Calculated properties

1. PbS in No. 63: vdW-DF-C09 hole mass (harmonic mean over directions) 0.197 m_e [experiment: PbS (halite, Fm-3m): hole mass = 0.1 m_e (density-of-states)]
2. Sr2PbO4 in No. 64: SevenNet-0 (machine-learned potential) highest zone-centre vibration of the computed cell 587.2 cm⁻¹
3. CdI2-type SiS2 in P-3m1, +2.25% shear strain between [0001] and [1-100]: r2SCAN+D3(BJ) energy relative to the unstrained cell 0.275 meV/atom, shear stress 0.207 GPa
4. AuAlSiO4 in No. 82: PBEsol formation energy -2.13 eV per atom
5. Sn3S5Te in No. 156, lattice fixed to that of Zr3S5Te: HSE06+D3(BJ) computed band gap 0.00 eV
6. Ba3SiSe in Imma: PBEsol shear modulus (Hill average) 8.52 GPa, Young's modulus (Hill average) 23.05 GPa, Poisson's ratio (Hill average) 0.353, longitudinal speed of sound in a polycrystal 3.008 km/s, transverse speed of sound in a polycrystal 1.433 km/s
7. SrRuS3 in No. 62: MACE-MPA-0 (machine-learned potential) volume 20.2 Å³ per atom
8. Cd4Sb2S in No. 139: WC density of states within about 0.2 eV of the Fermi level 0.406 states/eV per atom
9. SnMo3Se6Te2 in No. 156, under 4.5 GPa pressure: HSE06 computed band gap 0.00 eV
10. La4RhAu2In in R-3m: rMS-RPBEl (remark: doubtful: it includes the strain energy of another functional's geometry) formation energy -0.72 eV per atom
11. Ga2AlAsN2 in C2221: PET-MAD-S 1.6 (machine-learned potential) (remark: without LO-TO splitting) highest zone-center phonon frequency 634 cm⁻¹
12. Mn6FeGaC2 in No. 225: MACE-MPA-0 (machine-learned potential) longitudinal speed of sound in a polycrystal 5.738 km/s, transverse speed of sound in a polycrystal 3.328 km/s, elastic Debye temperature 493.2 K
13. HfNi6Sb in No. 123: SevenNet-l3i5 (machine-learned potential) lowest optical phonon at the zone centre (negative if imaginary) 97.77 cm⁻¹
14. PbGeBr4 in No. 10: LDA computed smallest direct gap 2.033 eV
15. Cd5SSeTe3 in No. 8: BEEF-vdW (remark: doubtful: it includes the strain energy of another functional's geometry) formation energy -0.50 eV per atom
16. W2MoTe6 in No. 187: r2SCAN+rVV10 lattice constant a 3.544 Å, lattice constant c 22.07 Å, density 8.501 g/cm³, mean distance to the nearest neighbour 2.725 Å
17. Mn4Si7 in No. 116, uniaxial ε_[001] = +1.6%, ε⊥ = 0: AM05 computed smallest direct gap 0.766 eV [experiment: Mn4Si7 (P-4c2): smallest direct gap = 0.9 eV (film, optical absorption)]
18. α-nitrogen (N), uniaxial ε_[110] = -3.6%, ε⊥ = 0: DD-RSH-CAM computed band gap 14.74 eV [experiment: N2 (Pa-3): optical gap = 8.5 eV (film, 6 K, VUV absorption)]
19. cubic perovskite KCdF3: DD-r2SCANH computed smallest direct gap 10.04 eV, median energy of the optical transitions 19.68 eV
20. IrAgS4 in P2/m: r2SCAN+D3(BJ)-ATM+SOC volume 18.5 Å³ per atom
21. ReSTe in No. 216, ε_[110] = -3%, uniaxial: PBEsol energy relative to the unstrained cell 7.525 meV/atom, uniaxial stress, positive in tension -3.985 GPa
22. Rh2Ir4In7Sn in No. 6: r²SCAN density 10.96 g/cm³, mean distance to the nearest neighbour 2.667 Å, lattice constant a 7.512 Å, lattice constant b 4.310 Å, lattice constant c 9.226 Å, β of the conventional cell 105.8 °
23. ilmenite-type ZnTiO3 in R-3, +1% biaxial strain in the (0001) plane: HSE06 (remark: doubtful) hole mass (harmonic mean over directions) 1.387 m_e
24. Pt4GeS4Se in No. 160: PET-OMat-S (machine-learned potential) (remark: without LO-TO splitting) highest zone-center phonon frequency 254 cm⁻¹